Compound	Space group	Case	Functional	Remark	Highest zone-center phonon [cm⁻¹]	experimental value
diamond-structure elemental lead	No. 227	-	DFT (r2SCAN)	without LO-TO splitting	112	-
MnCo2	No. 164	at 5 GPa	DFT (LDA)	without LO-TO splitting	334	-
perovskite YGaO3	Pnma	-	DFT-PBEsol	without LO-TO splitting	650	-
caesium lead chloride	No. 160	-	DFT-PBEsol	without LO-TO splitting	140	-
rhombohedral germanium(II) selenide	No. 160	+2% biaxial strain in the (0001) plane, other dimensions held	PET-MAD-S 1.6 (machine-learned potential)	doubtful: it relaxed to a cell whose proportions differ from the given one's by over 8%; without LO-TO splitting	170	unstrained GeSe (gamma, hexagonal layered, P63mc): highest zone-centre phonon 269 cm⁻¹ (Raman spectroscopy)
Pb2ZrSnO6	R3m	-	DFT (LDA)	without LO-TO splitting	799	-
cubic Ag2O	Pn-3m	-1.5% biaxial strain in the (001) plane	DFT-PBEsol	without LO-TO splitting	577	unstrained Ag2O (Pn-3m): highest zone-centre phonon 540 cm⁻¹ (powder, 300 K, far-infrared absorption)
BSbO4	No. 181	-	DFT-PBE	without LO-TO splitting	1035	-
palladium difluoride	No. 136	on the lattice of CoF2	MACE-MPA-0 (machine-learned potential)	without LO-TO splitting	508	-
ThCr2Si2-type LaPd2As2	-	+2% biaxial strain in the (001) plane, other dimensions held	DFT-PBE	without LO-TO splitting	211	-
Ru4Mo3	No. 166	-	PET-OMat-S (machine-learned potential)	without LO-TO splitting	220	-
In2AlAs2Sb	No. 156	at 1 GPa	DFT (r2SCAN)	without LO-TO splitting	323	-
B2 cobalt monoaluminide	No. 221	at 10 GPa	SevenNet-0 (machine-learned potential)	without LO-TO splitting	295	-
GeSi7	Pm	+1.5% shear strain between [010] and [100]	DFT-PBEsol	without LO-TO splitting	498	-
L10 PtZn	P4/mmm	-	DFT-PBE	without LO-TO splitting	190	-
Au4Cu2Pd3Sn3	P3m1	-	MACE-MPA-0 (machine-learned potential)	without LO-TO splitting	277	-